Simulation summary

InTe (space group P63/mmc) | r²SCAN+rVV10 | lattice thermal conductivity along a at 300 K by the Boltzmann equation in r2SCAN 7.66 W/(m K) | lattice thermal conductivity along b at 300 K by the Boltzmann equation in r2SCAN 7.66 W/(m K) | lattice thermal conductivity along c at 300 K by the Boltzmann equation in r2SCAN 1.32 W/(m K) | free path beyond which half of the heat is carried at 300 K by the Boltzmann equation in r2SCAN 103.4 nm | mean lattice thermal conductivity with one isotope of each element at 300 K by the Boltzmann equation in r2SCAN 5.63 W/(m K) | share of the heat-carrying phonons' scattering that is by four-phonon collisions at 300 K by the Boltzmann equation in r2SCAN 18.5 %; vs experimental value: InTe (I4/mcm): thermal conductivity = 0.5 W/(m K) (300 K, lattice part, approximate), thermal conductivity = 1.2 W/(m K) (single crystal, along c, 300 K, less the electrons' part, PPMS thermal transport option)
CuTaO<sub>3</sub> (space group C2/m) | r2SCAN | lattice thermal conductivity along a at 300 K by the Boltzmann equation in r2SCAN 3.58 W/(m K) | lattice thermal conductivity along b at 300 K by the Boltzmann equation in r2SCAN 2.56 W/(m K) | lattice thermal conductivity along c at 300 K by the Boltzmann equation in r2SCAN 3.30 W/(m K) | free path beyond which half of the heat is carried at 300 K by the Boltzmann equation in r2SCAN 45.0 nm | mean lattice thermal conductivity with one isotope of each element at 300 K by the Boltzmann equation in r2SCAN 3.14 W/(m K) | share of the heat-carrying phonons' scattering that is by four-phonon collisions at 300 K by the Boltzmann equation in r2SCAN 15.9 %
chalcopyrite BeSnAs2 (space group I-42d) | r²SCAN+rVV10 | lattice thermal conductivity along a at 300 K by the Boltzmann equation in r2SCAN 26.31 W/(m K) | lattice thermal conductivity along b at 300 K by the Boltzmann equation in r2SCAN 26.31 W/(m K) | lattice thermal conductivity along c at 300 K by the Boltzmann equation in r2SCAN 22.74 W/(m K) | free path beyond which half of the heat is carried at 300 K by the Boltzmann equation in r2SCAN 244.0 nm | mean lattice thermal conductivity with one isotope of each element at 300 K by the Boltzmann equation in r2SCAN 26.83 W/(m K) | share of the heat-carrying phonons' scattering that is by four-phonon collisions at 300 K by the Boltzmann equation in r2SCAN 7.7 %
GeSi<sub>7</sub> (space group P-43m) | r2SCAN | lattice thermal conductivity along a at 300 K by the Boltzmann equation in r2SCAN 68.61 W/(m K) | lattice thermal conductivity along b at 300 K by the Boltzmann equation in r2SCAN 68.61 W/(m K) | lattice thermal conductivity along c at 300 K by the Boltzmann equation in r2SCAN 68.61 W/(m K) | free path beyond which half of the heat is carried at 300 K by the Boltzmann equation in r2SCAN 334.4 nm | mean lattice thermal conductivity with one isotope of each element at 300 K by the Boltzmann equation in r2SCAN 76.44 W/(m K) | share of the heat-carrying phonons' scattering that is by four-phonon collisions at 300 K by the Boltzmann equation in r2SCAN 5.1 %
SnIrSe (space group P2<sub>1</sub>/c) | r2SCAN | lattice thermal conductivity along a at 300 K by the Boltzmann equation in r2SCAN 14.06 W/(m K) | lattice thermal conductivity along b at 300 K by the Boltzmann equation in r2SCAN 14.09 W/(m K) | lattice thermal conductivity along c at 300 K by the Boltzmann equation in r2SCAN 13.91 W/(m K) | free path beyond which half of the heat is carried at 300 K by the Boltzmann equation in r2SCAN 106.8 nm | mean lattice thermal conductivity with one isotope of each element at 300 K by the Boltzmann equation in r2SCAN 14.40 W/(m K) | share of the heat-carrying phonons' scattering that is by four-phonon collisions at 300 K by the Boltzmann equation in r2SCAN 2.2 %
AgZn<sub>2</sub>GaTe<sub>4</sub> (space group I-42m) | r²SCAN+rVV10 | lattice thermal conductivity along a at 300 K by the Boltzmann equation in r2SCAN 4.52 W/(m K) | lattice thermal conductivity along b at 300 K by the Boltzmann equation in r2SCAN 4.52 W/(m K) | lattice thermal conductivity along c at 300 K by the Boltzmann equation in r2SCAN 4.22 W/(m K) | free path beyond which half of the heat is carried at 300 K by the Boltzmann equation in r2SCAN 134.7 nm | mean lattice thermal conductivity with one isotope of each element at 300 K by the Boltzmann equation in r2SCAN 4.46 W/(m K) | share of the heat-carrying phonons' scattering that is by four-phonon collisions at 300 K by the Boltzmann equation in r2SCAN 22.5 %
Pb<sub>2</sub>Bi<sub>2</sub>O<sub>2</sub>S<sub>3</sub> (space group C2/m) | r²SCAN+rVV10 | lattice thermal conductivity along a at 300 K by the Boltzmann equation in r2SCAN 0.87 W/(m K) | lattice thermal conductivity along b at 300 K by the Boltzmann equation in r2SCAN 2.88 W/(m K) | lattice thermal conductivity along c at 300 K by the Boltzmann equation in r2SCAN 1.15 W/(m K) | free path beyond which half of the heat is carried at 300 K by the Boltzmann equation in r2SCAN 14.4 nm | mean lattice thermal conductivity with one isotope of each element at 300 K by the Boltzmann equation in r2SCAN 1.69 W/(m K) | share of the heat-carrying phonons' scattering that is by four-phonon collisions at 300 K by the Boltzmann equation in r2SCAN 9.6 %
ZnIn2GeN4 (space group I-42m) | r²SCAN+rVV10 | lattice thermal conductivity along a at 300 K by the Boltzmann equation in r2SCAN 41.93 W/(m K) | lattice thermal conductivity along b at 300 K by the Boltzmann equation in r2SCAN 41.93 W/(m K) | lattice thermal conductivity along c at 300 K by the Boltzmann equation in r2SCAN 40.23 W/(m K) | free path beyond which half of the heat is carried at 300 K by the Boltzmann equation in r2SCAN 206.8 nm | mean lattice thermal conductivity with one isotope of each element at 300 K by the Boltzmann equation in r2SCAN 42.93 W/(m K) | share of the heat-carrying phonons' scattering that is by four-phonon collisions at 300 K by the Boltzmann equation in r2SCAN 4.4 %
BaGe<sub>2</sub>O<sub>5</sub> (space group Cmce) | r²SCAN+rVV10 | lattice thermal conductivity along a at 300 K by the Boltzmann equation in r2SCAN 7.61 W/(m K) | lattice thermal conductivity along b at 300 K by the Boltzmann equation in r2SCAN 6.18 W/(m K) | lattice thermal conductivity along c at 300 K by the Boltzmann equation in r2SCAN 2.85 W/(m K) | free path beyond which half of the heat is carried at 300 K by the Boltzmann equation in r2SCAN 47.1 nm | mean lattice thermal conductivity with one isotope of each element at 300 K by the Boltzmann equation in r2SCAN 5.60 W/(m K) | share of the heat-carrying phonons' scattering that is by four-phonon collisions at 300 K by the Boltzmann equation in r2SCAN 4.0 %
Sr<sub>2</sub>SnO<sub>4</sub> (space group P4<sub>2</sub>/ncm) | r2SCAN | lattice thermal conductivity along a at 300 K by the Boltzmann equation in r2SCAN 2.74 W/(m K) | lattice thermal conductivity along b at 300 K by the Boltzmann equation in r2SCAN 2.74 W/(m K) | lattice thermal conductivity along c at 300 K by the Boltzmann equation in r2SCAN 1.68 W/(m K) | free path beyond which half of the heat is carried at 300 K by the Boltzmann equation in r2SCAN 5.1 nm | mean lattice thermal conductivity with one isotope of each element at 300 K by the Boltzmann equation in r2SCAN 2.40 W/(m K) | share of the heat-carrying phonons' scattering that is by four-phonon collisions at 300 K by the Boltzmann equation in r2SCAN 13.4 %
Mg<sub>2</sub>Te<sub>3</sub>O<sub>8</sub> (space group C2/c) | r2SCAN | lattice thermal conductivity along a at 300 K by the Boltzmann equation in r2SCAN 3.39 W/(m K) | lattice thermal conductivity along b at 300 K by the Boltzmann equation in r2SCAN 2.79 W/(m K) | lattice thermal conductivity along c at 300 K by the Boltzmann equation in r2SCAN 3.67 W/(m K) | free path beyond which half of the heat is carried at 300 K by the Boltzmann equation in r2SCAN 29.6 nm | mean lattice thermal conductivity with one isotope of each element at 300 K by the Boltzmann equation in r2SCAN 3.25 W/(m K) | share of the heat-carrying phonons' scattering that is by four-phonon collisions at 300 K by the Boltzmann equation in r2SCAN 7.0 %
SrWN<sub>3</sub> (space group P1) | r2SCAN | lattice thermal conductivity along a at 300 K by the Boltzmann equation in r2SCAN 9.42 W/(m K) | lattice thermal conductivity along b at 300 K by the Boltzmann equation in r2SCAN 5.27 W/(m K) | lattice thermal conductivity along c at 300 K by the Boltzmann equation in r2SCAN 5.15 W/(m K) | free path beyond which half of the heat is carried at 300 K by the Boltzmann equation in r2SCAN 33.2 nm | mean lattice thermal conductivity with one isotope of each element at 300 K by the Boltzmann equation in r2SCAN 6.97 W/(m K) | share of the heat-carrying phonons' scattering that is by four-phonon collisions at 300 K by the Boltzmann equation in r2SCAN 7.7 %
Zn4SeS3 (space group R3m) | r²SCAN+rVV10 | lattice thermal conductivity along a at 300 K by the Boltzmann equation in r2SCAN 19.77 W/(m K) | lattice thermal conductivity along b at 300 K by the Boltzmann equation in r2SCAN 19.77 W/(m K) | lattice thermal conductivity along c at 300 K by the Boltzmann equation in r2SCAN 17.88 W/(m K) | free path beyond which half of the heat is carried at 300 K by the Boltzmann equation in r2SCAN 253.1 nm | mean lattice thermal conductivity with one isotope of each element at 300 K by the Boltzmann equation in r2SCAN 20.18 W/(m K) | share of the heat-carrying phonons' scattering that is by four-phonon collisions at 300 K by the Boltzmann equation in r2SCAN 16.0 %
Mn<sub>3</sub>WO<sub>6</sub> (space group R-3) | r2SCAN (remark: without scattering by spins) | lattice thermal conductivity along a at 300 K by the Boltzmann equation in r2SCAN 2.00 W/(m K) | lattice thermal conductivity along b at 300 K by the Boltzmann equation in r2SCAN 2.00 W/(m K) | lattice thermal conductivity along c at 300 K by the Boltzmann equation in r2SCAN 1.62 W/(m K) | mean lattice thermal conductivity with one isotope of each element at 300 K by the Boltzmann equation in r2SCAN 1.88 W/(m K) | lattice thermal conductivity in its best direction at 300 K by the Boltzmann equation in r2SCAN 2.00 W/(m K)
BeCdPb<sub>2</sub>As<sub>4</sub> (space group I-42m) | r²SCAN+rVV10 (remark: without scattering by electrons; metallic, and in good metals electrons carry most of the heat; the lattice part leaves out scattering by electrons, so may be too high) | lattice thermal conductivity along a at 300 K by the Boltzmann equation in r2SCAN 10.07 W/(m K) | lattice thermal conductivity along b at 300 K by the Boltzmann equation in r2SCAN 10.07 W/(m K) | lattice thermal conductivity along c at 300 K by the Boltzmann equation in r2SCAN 8.79 W/(m K) | mean lattice thermal conductivity with one isotope of each element at 300 K by the Boltzmann equation in r2SCAN 9.73 W/(m K) | lattice thermal conductivity in its best direction at 300 K by the Boltzmann equation in r2SCAN 10.07 W/(m K)
BeHgSi<sub>2</sub>Sb<sub>4</sub> (space group I-4) | r2SCAN | lattice thermal conductivity along a at 300 K by the Boltzmann equation in r2SCAN 8.07 W/(m K) | lattice thermal conductivity along b at 300 K by the Boltzmann equation in r2SCAN 8.07 W/(m K) | lattice thermal conductivity along c at 300 K by the Boltzmann equation in r2SCAN 5.90 W/(m K) | free path beyond which half of the heat is carried at 300 K by the Boltzmann equation in r2SCAN 182.0 nm | mean lattice thermal conductivity with one isotope of each element at 300 K by the Boltzmann equation in r2SCAN 7.47 W/(m K) | share of the heat-carrying phonons' scattering that is by four-phonon collisions at 300 K by the Boltzmann equation in r2SCAN 13.2 %
GaAl3N4 (space group Pm) | r2SCAN | lattice thermal conductivity along a at 300 K by the Boltzmann equation in r2SCAN 123.23 W/(m K) | lattice thermal conductivity along b at 300 K by the Boltzmann equation in r2SCAN 174.71 W/(m K) | lattice thermal conductivity along c at 300 K by the Boltzmann equation in r2SCAN 130.76 W/(m K) | free path beyond which half of the heat is carried at 300 K by the Boltzmann equation in r2SCAN 519.3 nm | mean lattice thermal conductivity with one isotope of each element at 300 K by the Boltzmann equation in r2SCAN 148.48 W/(m K) | share of the heat-carrying phonons' scattering that is by four-phonon collisions at 300 K by the Boltzmann equation in r2SCAN 2.0 %
α-Hg<sub>2</sub>MoO<sub>4</sub> (space group C2/c) | r²SCAN+D4 | lattice thermal conductivity along a at 300 K by the Boltzmann equation in r2SCAN 2.10 W/(m K) | lattice thermal conductivity along b at 300 K by the Boltzmann equation in r2SCAN 0.87 W/(m K) | lattice thermal conductivity along c at 300 K by the Boltzmann equation in r2SCAN 2.25 W/(m K) | share of the heat-carrying phonons' scattering that is by four-phonon collisions at 300 K by the Boltzmann equation in r2SCAN 19.7 % | free path beyond which half of the heat is carried at 300 K by the Boltzmann equation in r2SCAN 21.8 nm | mean lattice thermal conductivity with one isotope of each element at 300 K by the Boltzmann equation in r2SCAN 2.06 W/(m K)
spinel CuInSnS<sub>4</sub> (space group Imma) | r²SCAN+rVV10 | lattice thermal conductivity along a at 300 K by the Boltzmann equation in r2SCAN 5.43 W/(m K) | lattice thermal conductivity along b at 300 K by the Boltzmann equation in r2SCAN 4.28 W/(m K) | lattice thermal conductivity along c at 300 K by the Boltzmann equation in r2SCAN 5.17 W/(m K) | free path beyond which half of the heat is carried at 300 K by the Boltzmann equation in r2SCAN 97.7 nm | mean lattice thermal conductivity with one isotope of each element at 300 K by the Boltzmann equation in r2SCAN 4.99 W/(m K) | share of the heat-carrying phonons' scattering that is by four-phonon collisions in r2SCAN with dispersion forces at 300 K 10.7 %
Ca4Al6O13 (space group I-43m) | r2SCAN | lattice thermal conductivity along a at 300 K by the Boltzmann equation in r2SCAN 6.15 W/(m K) | lattice thermal conductivity along b at 300 K by the Boltzmann equation in r2SCAN 6.15 W/(m K) | lattice thermal conductivity along c at 300 K by the Boltzmann equation in r2SCAN 6.15 W/(m K) | free path beyond which half of the heat is carried at 300 K by the Boltzmann equation in r2SCAN 50.6 nm | mean lattice thermal conductivity with one isotope of each element at 300 K by the Boltzmann equation in r2SCAN 6.76 W/(m K) | share of the heat-carrying phonons' scattering that is by four-phonon collisions at 300 K by the Boltzmann equation in r2SCAN 6.7 %
TaNbO<sub>4</sub> (space group C2/m) | r2SCAN | lattice thermal conductivity along a at 300 K by the Boltzmann equation in r2SCAN 9.90 W/(m K) | lattice thermal conductivity along b at 300 K by the Boltzmann equation in r2SCAN 14.74 W/(m K) | lattice thermal conductivity along c at 300 K by the Boltzmann equation in r2SCAN 9.51 W/(m K) | free path beyond which half of the heat is carried at 300 K by the Boltzmann equation in r2SCAN 59.2 nm | mean lattice thermal conductivity with one isotope of each element at 300 K by the Boltzmann equation in r2SCAN 11.26 W/(m K) | share of the heat-carrying phonons' scattering that is by four-phonon collisions at 300 K by the Boltzmann equation in r2SCAN 4.8 %
lithium aluminum selenide (space group Pna21) | r2SCAN | lattice thermal conductivity along a at 300 K by the Boltzmann equation in r2SCAN 8.97 W/(m K) | lattice thermal conductivity along b at 300 K by the Boltzmann equation in r2SCAN 8.54 W/(m K) | lattice thermal conductivity along c at 300 K by the Boltzmann equation in r2SCAN 9.81 W/(m K) | free path beyond which half of the heat is carried at 300 K by the Boltzmann equation in r2SCAN 160.8 nm | mean lattice thermal conductivity with one isotope of each element at 300 K by the Boltzmann equation in r2SCAN 9.54 W/(m K) | share of the heat-carrying phonons' scattering that is by four-phonon collisions at 300 K by the Boltzmann equation in r2SCAN 11.5 %
tetragonal LaOF (space group P4/nmm) | r2SCAN | lattice thermal conductivity along a at 300 K by the Boltzmann equation in r2SCAN 8.40 W/(m K) | lattice thermal conductivity along b at 300 K by the Boltzmann equation in r2SCAN 8.40 W/(m K) | lattice thermal conductivity along c at 300 K by the Boltzmann equation in r2SCAN 4.78 W/(m K) | free path beyond which half of the heat is carried at 300 K by the Boltzmann equation in r2SCAN 16.3 nm | mean lattice thermal conductivity with one isotope of each element at 300 K by the Boltzmann equation in r2SCAN 7.20 W/(m K) | share of the heat-carrying phonons' scattering that is by four-phonon collisions at 300 K by the Boltzmann equation in r2SCAN 6.5 %
Mg<sub>2</sub>CdO<sub>3</sub> (space group P-3m1) | r2SCAN | lattice thermal conductivity along a at 300 K by the Boltzmann equation in r2SCAN 11.63 W/(m K) | lattice thermal conductivity along b at 300 K by the Boltzmann equation in r2SCAN 11.63 W/(m K) | lattice thermal conductivity along c at 300 K by the Boltzmann equation in r2SCAN 7.99 W/(m K) | free path beyond which half of the heat is carried at 300 K by the Boltzmann equation in r2SCAN 14.8 nm | mean lattice thermal conductivity with one isotope of each element at 300 K by the Boltzmann equation in r2SCAN 10.76 W/(m K) | share of the heat-carrying phonons' scattering that is by four-phonon collisions at 300 K by the Boltzmann equation in r2SCAN 7.2 %
Cu2BeSiTe4 (space group I-42m) | r²SCAN+rVV10 | lattice thermal conductivity along a at 300 K by the Boltzmann equation in r2SCAN 15.83 W/(m K) | lattice thermal conductivity along b at 300 K by the Boltzmann equation in r2SCAN 15.83 W/(m K) | lattice thermal conductivity along c at 300 K by the Boltzmann equation in r2SCAN 12.27 W/(m K) | free path beyond which half of the heat is carried at 300 K by the Boltzmann equation in r2SCAN 178.8 nm | mean lattice thermal conductivity with one isotope of each element at 300 K by the Boltzmann equation in r2SCAN 15.21 W/(m K) | share of the heat-carrying phonons' scattering that is by four-phonon collisions at 300 K by the Boltzmann equation in r2SCAN 14.6 %
SrZrTeO<sub>6</sub> (space group P312) | r2SCAN | lattice thermal conductivity along a at 300 K by the Boltzmann equation in r2SCAN 6.05 W/(m K) | lattice thermal conductivity along b at 300 K by the Boltzmann equation in r2SCAN 6.05 W/(m K) | lattice thermal conductivity along c at 300 K by the Boltzmann equation in r2SCAN 3.43 W/(m K) | free path beyond which half of the heat is carried at 300 K by the Boltzmann equation in r2SCAN 24.4 nm | mean lattice thermal conductivity with one isotope of each element at 300 K by the Boltzmann equation in r2SCAN 5.23 W/(m K) | share of the heat-carrying phonons' scattering that is by four-phonon collisions at 300 K by the Boltzmann equation in r2SCAN 5.6 %
SrTeO<sub>4</sub> (space group Pbcn) | r2SCAN | lattice thermal conductivity along a at 300 K by the Boltzmann equation in r2SCAN 3.26 W/(m K) | lattice thermal conductivity along b at 300 K by the Boltzmann equation in r2SCAN 1.80 W/(m K) | lattice thermal conductivity along c at 300 K by the Boltzmann equation in r2SCAN 3.95 W/(m K) | free path beyond which half of the heat is carried at 300 K by the Boltzmann equation in r2SCAN 21.2 nm | mean lattice thermal conductivity with one isotope of each element at 300 K by the Boltzmann equation in r2SCAN 3.04 W/(m K) | share of the heat-carrying phonons' scattering that is by four-phonon collisions at 300 K by the Boltzmann equation in r2SCAN 5.7 %
cubic CdO<sub>2</sub> | r2SCAN | lattice thermal conductivity along a at 300 K by the Boltzmann equation in r2SCAN 9.78 W/(m K) | lattice thermal conductivity along b at 300 K by the Boltzmann equation in r2SCAN 9.78 W/(m K) | lattice thermal conductivity along c at 300 K by the Boltzmann equation in r2SCAN 9.78 W/(m K) | free path beyond which half of the heat is carried at 300 K by the Boltzmann equation in r2SCAN 48.0 nm | mean lattice thermal conductivity with one isotope of each element at 300 K by the Boltzmann equation in r2SCAN 9.96 W/(m K) | share of the heat-carrying phonons' scattering that is by four-phonon collisions at 300 K by the Boltzmann equation in r2SCAN 7.0 %
AgZnGaS<sub>3</sub> (space group Cm) | r2SCAN | lattice thermal conductivity along a at 300 K by the Boltzmann equation in r2SCAN 2.76 W/(m K) | lattice thermal conductivity along b at 300 K by the Boltzmann equation in r2SCAN 3.70 W/(m K) | lattice thermal conductivity along c at 300 K by the Boltzmann equation in r2SCAN 2.74 W/(m K) | free path beyond which half of the heat is carried at 300 K by the Boltzmann equation in r2SCAN 103.7 nm | mean lattice thermal conductivity with one isotope of each element at 300 K by the Boltzmann equation in r2SCAN 3.17 W/(m K) | share of the heat-carrying phonons' scattering that is by four-phonon collisions at 300 K by the Boltzmann equation in r2SCAN 27.5 %
scheelite LaNbO<sub>4</sub> | r2SCAN | lattice thermal conductivity along a at 300 K by the Boltzmann equation in r2SCAN 2.89 W/(m K) | lattice thermal conductivity along b at 300 K by the Boltzmann equation in r2SCAN 2.32 W/(m K) | lattice thermal conductivity along c at 300 K by the Boltzmann equation in r2SCAN 3.38 W/(m K) | free path beyond which half of the heat is carried at 300 K by the Boltzmann equation in r2SCAN 6.2 nm | mean lattice thermal conductivity with one isotope of each element at 300 K by the Boltzmann equation in r2SCAN 2.88 W/(m K) | share of the heat-carrying phonons' scattering that is by four-phonon collisions at 300 K by the Boltzmann equation in r2SCAN 19.5 %
WSe2 (space group R3m) | r²SCAN+rVV10 | lattice thermal conductivity along a at 300 K by the Boltzmann equation in r2SCAN 55.95 W/(m K) | lattice thermal conductivity along b at 300 K by the Boltzmann equation in r2SCAN 55.95 W/(m K) | lattice thermal conductivity along c at 300 K by the Boltzmann equation in r2SCAN 2.24 W/(m K) | free path beyond which half of the heat is carried at 300 K by the Boltzmann equation in r2SCAN 135.4 nm | mean lattice thermal conductivity with one isotope of each element at 300 K by the Boltzmann equation in r2SCAN 40.90 W/(m K) | share of the heat-carrying phonons' scattering that is by four-phonon collisions at 300 K by the Boltzmann equation in r2SCAN 2.3 %; vs experimental value: WSe2 (phase not stated): thermal conductivity = 40 W/(m K) (in the basal plane, 298 K, two-dimensional sample), thermal conductivity = 0.05 W/(m K) (along c, record low value, not typical of bulk crystal)
CaAl<sub>2</sub>P<sub>2</sub> (space group P6<sub>3</sub>/mmc) | r²SCAN+rVV10 | lattice thermal conductivity along a at 300 K by the Boltzmann equation in r2SCAN 19.58 W/(m K) | lattice thermal conductivity along b at 300 K by the Boltzmann equation in r2SCAN 19.58 W/(m K) | lattice thermal conductivity along c at 300 K by the Boltzmann equation in r2SCAN 12.65 W/(m K) | free path beyond which half of the heat is carried at 300 K by the Boltzmann equation in r2SCAN 42.5 nm | mean lattice thermal conductivity with one isotope of each element at 300 K by the Boltzmann equation in r2SCAN 17.58 W/(m K) | share of the heat-carrying phonons' scattering that is by four-phonon collisions at 300 K by the Boltzmann equation in r2SCAN 6.6 %